Simulation summary

Cs2KYBr6 in Fm-3m, No. 225 ((001)-plane biaxial strain: +1.2%) was studied in r²SCAN, where its average volume per atom equals 42 Å3/atom.
Within r²SCAN, Cu2HgTiS4 in I-42m, No. 121 is found to have an average volume per atom of 20 Å3/atom.
When C6H8N3O5Re (P-1) at ambient pressure is measured, the volume is 10.56 Å³/atom (292 K, diffraction). Within HSE06+D3(BJ), C6H8N3O5Re in P-1, No. 2 (under 2 GPa pressure) is found to have an average volume per atom of 9 Å3/atom.
FeCo2Pt5 in Cm, No. 8 was studied in PBEsol, where its average volume per atom equals 14 Å3/atom.
Na2LaInSe4 in P2/m, No. 10 was studied in PET-MAD-S 1.6 (machine-learned potential), where its average volume per atom equals 26 Å3/atom.
Within HSE06, LaIr2GaSi in I4mm, No. 107 is found to have an average volume per atom of 18 Å3/atom.
Hf3ZrO8 in I-42m, No. 121 ((001)-plane biaxial strain: +1%) was studied in r²SCAN, where its average volume per atom equals 11 Å3/atom.
Within PBEsol, CdCu7S5Se3 in P3m1, No. 156 is found to have an average volume per atom of 19 Å3/atom.
Within HSE06, CdMgZn3O5 in P1 (+1.2% uniaxial strain along [010]) is found to have an average volume per atom of 13 Å3/atom.
When LaGaO3 (R-3c) at ambient pressure is measured, the volume is 11.91 Å³/atom (diffraction). Within r²SCAN, rhombohedral LaGaO3 (under 1.5 GPa pressure) is found to have an average volume per atom of 12 Å3/atom.
K3Ag2AuAs2 in P1, No. 1 was studied in PET-OMat-S (machine-learned potential), where its average volume per atom equals 29 Å3/atom.
Hg2Zn3Se4Te in R3m, No. 160 (under 2 GPa pressure) was studied in HSE06, where its average volume per atom equals 26 Å3/atom.
Within PBEsol, Hf4Zr4Mo3WIr4 in P-43m (+1.5% biaxial strain in the (001) plane) is found to have an average volume per atom of 18 Å3/atom.
Mo2RhCo in P4/mmm, No. 123 was studied in OFR2, where its average volume per atom equals 13 Å3/atom.
Within rev-vdW-DF2, Pb2ZnO2Cl2 in C2/m is found to have an average volume per atom of 20 Å3/atom.
Within PBEsol, TaTiNbW4Cr in Cm is found to have an average volume per atom of 16 Å3/atom.